HgLa2S4 (space group C2/m, No. 12) was studied in r2SCAN meta-GGA, where its bulk modulus equals 47 GPa. Ga6Fe6Ti (space group Immm, No. 71) was studied in r2SCAN meta-GGA, where its bulk modulus equals 129 GPa. Within r2SCAN meta-GGA, Er4BSe3 (space group Cmmm, No. 65) is found to have a bulk modulus of 85 GPa. ZnCaSe2 (space group Pmn21, No. 31) was studied in r2SCAN+rVV10, where its bulk modulus equals 48 GPa. Within r2SCAN meta-GGA, Ti3N2 (space group R-3c, No. 167) is found to have a bulk modulus of 241 GPa. HgSn3SbP (space group P21/m) was studied in r2SCAN+rVV10, where its bulk modulus equals 38 GPa. MgSbF5 (space group P21/c, No. 14) was studied in r2SCAN meta-GGA, where its bulk modulus equals 48 GPa. VTiC2 (space group R-3m, No. 166) was studied in r2SCAN meta-GGA, where its bulk modulus equals 293 GPa. Al12Mo (space group Im-3, No. 204) was studied in r2SCAN meta-GGA, where its bulk modulus equals 96 GPa. Within r2SCAN meta-GGA, RhV8 (space group R-3, No. 148) is found to have a bulk modulus of 210 GPa. Within r2SCAN meta-GGA, BaFe2Al9 (space group P6/mmm) is found to have a bulk modulus of 79 GPa. As measured, it has a bulk modulus of 75 GPa (295 K, synchrotron powder XRD to 7 GPa). Within r2SCAN+rVV10, CdSHI (space group P63mc, No. 186) is found to have a bulk modulus of 24 GPa. Au2Pd3Mn3 (space group Cmmm, No. 65) was studied in r2SCAN meta-GGA, where its bulk modulus equals 144 GPa. Within r2SCAN meta-GGA, Nb2Mg3O8 (space group Cmce, No. 64) is found to have a bulk modulus of 110 GPa. Within r2SCAN+rVV10, NbCu2AgSe4 (space group P-42m, No. 111) is found to have a bulk modulus of 35 GPa. ordered Mg0.75Zn0.25S (space group I-42m, No. 121) was studied in r2SCAN meta-GGA, where its bulk modulus equals 64 GPa. YAuZn11 (space group C2/m) was studied in r2SCAN meta-GGA, where its bulk modulus equals 99 GPa. Sn3InY2 (space group Cmmm, No. 65) was studied in r2SCAN meta-GGA, where its bulk modulus equals 63 GPa. BiPt2Sc5 (space group I4/mcm, No. 140) was studied in r2SCAN meta-GGA, where its bulk modulus equals 78 GPa. Within r2SCAN meta-GGA, Mo2TiB2 (space group P4/mbm, No. 127) is found to have a bulk modulus of 280 GPa. Al2Ge4O12 (space group P-1, No. 2) was studied in r2SCAN+rVV10, where its bulk modulus equals 54 GPa. Ba3SbO (space group Pm-3m) was studied in r2SCAN+rVV10, where its bulk modulus equals 46 GPa. Within DFT (PBEsol), kotulskite (palladium monotelluride) is found to have a bulk modulus of 117 GPa. La2ZrO5 (space group Pnma) was studied in r2SCAN meta-GGA, where its bulk modulus equals 144 GPa. Bi3Rh2Ca3 (space group Cmcm, No. 63) was studied in r2SCAN+rVV10, where its bulk modulus equals 64 GPa. CdAuPd4 (space group C2/m, No. 12) was studied in r2SCAN meta-GGA, where its bulk modulus equals 159 GPa. Pt2TlS3 (space group P-3m1, No. 164) was studied in r2SCAN meta-GGA, where its bulk modulus equals 35 GPa. SnRb2As2O6 (space group R-3m, No. 166) was studied in r2SCAN+rVV10, where its bulk modulus equals 72 GPa. Within r2SCAN meta-GGA, Hf4SiC2 (space group Cmcm, No. 63) is found to have a bulk modulus of 185 GPa. Within r2SCAN meta-GGA, sulvanite copper niobium selenide is found to have a bulk modulus of 38 GPa. Within r2SCAN meta-GGA, CuPtSr2 (space group P21/m, No. 11) is found to have a bulk modulus of 42 GPa. Within r2SCAN+rVV10, chalcopyrite CuGaS2 (space group I-42d) is found to have a bulk modulus of 89 GPa. As measured, it has a bulk modulus of 96 GPa (gallite, isothermal, static compression).